Calculated properties

Within EAM (force field), NiMoTi₂ (P4/mmm, tetragonal) is found to have a volume of 15.5 Å³/atom. Within rigid-ion Morse (force field), ZnMgO₂ (P3m1, trigonal) ((0001)-plane biaxial strain: -1.5%) is found to have a volume of 11.7 Å³/atom. Within SevenNet-l3i5+D3(BJ) (machine-learned potential), Ta₂LiNaO₆ (R32, rhombohedral) is found to have a volume of 11.4 Å³/atom. Cu₄PdLa (R3m, rhombohedral) (at a pressure of 6 GPa) was studied in PET-OMat-S (machine-learned potential), where its volume equals 15.4 Å³/atom. In experiments on LiTaO3 (R3c), the volume is 10.56 Å³/atom (diffraction). lithium metatantalate (Cmcm, orthorhombic) was studied in optB88-vdW, where its volume equals 14.1 Å³/atom. Experimentally, Na2O (Fm-3m) has a volume of 14.25 Å³/atom (diffraction). Within LDA+U, sodium monoxide (Pn3̄m, cubic) is found to have a volume of 19.7 Å³/atom. Mo₃NbN₄ (P6̄m2, hexagonal) ((0001)-plane biaxial strain: +1%) was studied in PET-OMat-S (machine-learned potential), where its volume equals 10.5 Å³/atom. Measurements on SiC (51-layer polytype, R3m) find a volume of 10.34 Å³/atom (diffraction). Within PBEsol, SiC (R-3m) is found to have a volume of 10.9 Å³/atom.